First-principles data

Measurements on UB2 (P6/mmm) find a formation enthalpy of -39.3 kcal/mol (298 K). We ran AM05 on AlB2-type UB2 and found that its enthalpy of formation is -0.61 eV/atom.
When LaC2 (I4/mmm) is measured, the formation enthalpy is -17 kcal/mol (298 K). We ran revTPSS on CaC2-type LaC2 and found that its enthalpy of formation is -0.28 eV/atom.
When SnO (P4/nmm) is measured, the formation enthalpy is -280.71 kJ/mol, or -1.4547 eV/atom (tetragonal, 298 K). When α-SnO (P4/nmm) is calculated with BEEF-vdW, with its ensemble's spread, the enthalpy of formation is -1.31 eV/atom.
When gallium tin selenide (Ga4SnSe7) (Pc) is calculated with r²SCAN, the enthalpy of formation is -0.67 eV/atom.
Experiment gives Ag3PO4 (P-43n) a formation enthalpy of -990 kJ/mol (cubic, 298 K). We ran LAK on cubic Ag3PO4 and found that its enthalpy of formation is -1.39 eV/atom.
We ran revTPSS on CePt2 (Fd-3m) and found that its enthalpy of formation is -0.95 eV/atom.
In experiments on CaTiSiO5 (P21/c), the formation enthalpy is -2603.3 kJ/mol (298 K). We ran B3LYP on CaTiSiO5 (C2/c) and found that its enthalpy of formation is -3.33 eV/atom.
When Ba3MgTa2O9 (P-3m1) is calculated with r²SCAN, the enthalpy of formation is -3.31 eV/atom.
In experiments on K2Se (Fm-3m), the formation enthalpy is -372.6 kJ/mol. When antifluorite K2Se (Fm-3m) is calculated with PBE0, the enthalpy of formation is -1.22 eV/atom.
We ran r²SCAN+D4 on Ba3P3O10Cl (Pca2_1) and found that its enthalpy of formation is -2.98 eV/atom.
Experimentally, GdRh (Pm-3m) has a formation enthalpy of -140 kJ/mol (give or take 0.022, by direct synthesis calorimetry). When CsCl-type GdRh is calculated with HSE06, the enthalpy of formation is -0.89 eV/atom.
We ran HSE06 on B2 YAu (Pm-3m) and found that its enthalpy of formation is -0.87 eV/atom.
We ran B3LYP on Ruddlesden–Popper Sr3Ti2O7 (I4/mmm) and found that its enthalpy of formation is -3.38 eV/atom.
We ran HSE06+D3 on Fe4O5 (Cmcm) (remark: D3 may have made this false) and found that its enthalpy of formation is -1.61 eV/atom.
When Cs2AgSbCl6 double perovskite is calculated with r²SCAN+rVV10, corrected for spin-orbit coupling, the enthalpy of formation is -1.58 eV/atom.
We ran rVV10 on La3CuGeSe7 (P63) and found that its enthalpy of formation is -1.40 eV/atom.